DFT results

1. rhombohedral Li2VOsO6 (lithium vanadium osmium oxide) (R3, #146), on the lattice of Li2NbOsO6: DFT-PBE average nearest-neighbor distance 1.941 Å, mean distance d_avg of the 6 nearest atoms from the V site 1.937 Å
2. hexagonal NdPO4 (neodymium orthophosphate) (P6222, #180): PET-OMat-S (machine-learned potential) volume 15.8 Å3/atom [experiment: NdPO4 (P21/c): volume = 12.14 Å³/atom (diffraction)]
3. tetragonal GeBiSbS4 (I-4m2, #119): PET-OMat-S (machine-learned potential) ΔE_f -0.17 eV/atom
4. rhombohedral Bi2RuFeO6 (bismuth ruthenium iron oxide) (R3, #146), -3.6% biaxial strain in the (0001) plane: MACE-MPA-0 (machine-learned potential) strain energy 21.54 meV atom⁻¹, mean in-plane stress σ_∥ (positive = tensile) -7.277 GPa
5. cubic SnZrO3 (tin zirconium oxide) (Pm-3m, #221), on the lattice of PbZrO3: HSE06@PBE theoretical energy gap 2.72 eV
6. hexagonal La-Li compound LaLi2 (P6/mmm, #191): DFT-PBEsol lowest ω_opt(Γ) (< 0 if imaginary) 132.3 1/cm
7. rhombohedral Pd-Al-Sn compound Pd4Al3Sn (R3, #146), on the lattice of Pd4Al3Ge: DFT-r2SCAN average nearest-neighbor distance 2.541 Å, mean distance d_avg of the 13 nearest atoms from the Sn site 2.826 Å
8. orthorhombic Sc2YAl3O9 (scandium yttrium aluminum oxide) (Cmmm, #65): GLLB-SC theoretical energy gap 3.90 eV
9. trigonal Pt-Cu-Sn compound PtCuSn2 (P-3m1, #164), +0.8% biaxial strain in the (0001) plane: DFT-PBEsol (remark: doubtful) strain energy 1.096 meV atom⁻¹
10. A15 Mo3Al (Pm-3n): PET-OMat-S (machine-learned potential) lowest ω_opt(Γ) (< 0 if imaginary) 145.8 1/cm
11. tetragonal NbKO2S (P4mm, #99), +3% biaxial strain in the (001) plane: DFT-PBEsol theoretical energy gap 1.60 eV
12. tetragonal strontium dicarbide: DFT-r2SCAN volume 19.1 Å3/atom [experiment: volume = 19.09 Å³/atom (diffraction)]
13. orthorhombic Na2Si2O5 (sodium disilicate) (Ccc2, #37), -0.5% biaxial strain in the (001) plane: DFT-r2SCAN strain energy 0.408 meV atom⁻¹, mean in-plane stress σ_∥ (positive = tensile) -0.871 GPa
14. cubic In3GaP4 (indium gallium phosphide) (P-43m, #215): PBE+D3 volume 24.9 Å3/atom
15. PbSeO3, sheet, +1.5% biaxial strain in its plane: DFT-PBE directionally averaged hole effective mass (harmonic mean) 2.380 m₀
16. Sc2In (P63/mmc), +0.5% biaxial strain in the (11-20) plane: DFT-PBEsol volume 22.4 Å3/atom